Simulation summary

Ba2LaTaO6 (R-3); vdW-DF-C09; atomic volume: 15.9 Å³/atom
BiSbTe3, ultrathin sheet; HSE06@PBE (remark: doubtful); theoretical lowest direct band-gap energy E_dir: 1.566 eV
indium monoantimonide-I; HSE06; theoretical energy band gap: 0.21 eV; vs expt.: band gap 0.17 eV (zincblende, 300 K)
AlGaZnO4 (R3m); PBE; wavenumber of the lowest-lying optical phonon at the Brillouin zone centre (negative if imaginary): 101.3 1/cm
WSSe (P-3m1, no. 164); GW (G0W0@PBE) (remark: doubtful); theoretical lowest direct band-gap energy E_dir: 2.398 eV; vs expt.: WSSe (alloy, P63/mmc): optical gap 1.77 eV (1 layer, micro-photoluminescence peak)
CrTaS2Se2 (P3m1, no. 156), +1.5% biaxial strain parallel to (0001); r2SCAN+rVV10; atomic volume: 19.7 Å³/atom
TiSnS4 (Cm, no. 8); r2SCAN+D3(BJ); E_form: -1.00 eV/atom
tin(IV) oxide (P3221, no. 154); HSE06@PBE; theoretical energy band gap: 3.38 eV; vs expt.: SnO2 (phase not stated): band gap 3.6 eV (macroscopic bulk)
Cd2Zn3SeTe4 (R3m, no. 160); LDA; CBM effective mass: 0.06 m_0
RbFeCl3 (P63/mmc, no. 194); LDA; electronic density of states near the Fermi level (within about 0.2 eV): 1.158 states/eV per atom; spin polarization near the Fermi level: -100 %; largest on-site spin moment: 3.413 μB; vs expt.: ordered moment 2 μB (for Fe, 1.6 K, neutron powder diffraction)
copper(I) aluminate (I-42d, no. 122); SevenNet-0 (machine-learned potential); atomic volume: 11.4 Å³/atom; vs expt.: CuAlO2 (R-3m): volume 10.04 Å³/atom (diffraction)
Hf2Rh (I4/mcm, no. 140); BLYP; E_form: -0.61 eV/atom; vs expt.: Hf2Rh (Fd-3m): formation enthalpy -201 kJ/mol (give or take 0.016)
RuCo5 (P2/m, no. 10), uniaxial strain ε = -0.5% along [010]; PBE; longest Co bond length in the first coordination shell: 2.574 Å; average strain perpendicular to the loading direction: 0.149 %
SnGeSi2O8 (C2, no. 5), uniaxial strain ε = +1.6% along [100]; r2SCAN; CBM effective mass: 0.59 m_0
lanthanum(III) oxide (Pbcn, no. 60); PBEsol; atomic volume: 16.8 Å³/atom; vs expt.: La2O3 (Ia-3): volume 18.62 Å³/atom (diffraction)
Cu4InBi (P-6m2, no. 187); PET-OMat-S (machine-learned potential); atomic volume: 17.1 Å³/atom
gallium monosulfide, ultrathin sheet, fixed GaSe cell; PBE0@PBE; theoretical energy band gap: 3.16 eV
Ba2TiRuO6 (Fm-3m), started as Fm-3m; PBE; a-axis length: 8.071 Å; D_calc: 6.565 g cm⁻³; average nearest-neighbor distance: 2.178 Å; smallest separation between any ruthenium atom and another atom: 2.029 Å
BiInSe3, ultrathin sheet, under an in-plane biaxial strain of +3%; PBE+rVV10L; theoretical energy band gap: 0.92 eV
ScLuAl2O6 (P-3m1, no. 164), shear strain of +0.75% between the [0001] and [1-100] directions; PBE; average nearest-neighbor distance: 1.930 Å; shortest Sc nearest-neighbour distance: 2.143 Å; longest Sc bond length in the first coordination shell: 2.150 Å
ordered InSe0.75S0.25 (P-3m1, no. 164), ordered P-3m1 structure with 17% unlike-atom pairs; PBE+D3(BJ); E_form: -0.51 eV/atom
CrMnAs2 (P-3m1); SevenNet-l3i5 (machine-learned potential); atomic volume: 16.3 Å³/atom
CaCu5-type YCu5 (P6/mmm), -0.5% biaxial strain in the (0001) plane; r2SCAN; theoretical energy band gap: 0.00 eV
YScInN3 (P3m1, no. 156); PET-OMat-S (machine-learned potential); E_form: -1.13 eV/atom
MnPbSTe (R3m); r2SCAN (remark: not the ground state); atomic volume: 25.5 Å³/atom
Pt5InAs (P4/mmm, no. 123); PET-OMat-S (machine-learned potential); E_form: -0.34 eV/atom
ordered Ga0.8Al0.2N (I-4m2, no. 119); PBE; static relative permittivity: 10.4
perovskite SrTaNO2 (I4/mcm), -2.4% biaxial strain in the (001) plane; PET-MAD-S 1.6 (machine-learned potential); atomic volume: 12.5 Å³/atom
Mg2HfTiO6 (Fm-3m, no. 225); AM05; atomic volume: 12.1 Å³/atom
InBSb2 (P3m1, no. 156); PBEsol; E_form: 0.36 eV/atom
Hf3S4Se2, ultrathin sheet; HSE06; electron affinity χ: 4.84 eV
dhcp Pd (P63/mmc); WC (remark: doubtful: it includes the strain energy of another functional's geometry); ΔE (vs. I4/mmm phase): -28.98 meV atom⁻¹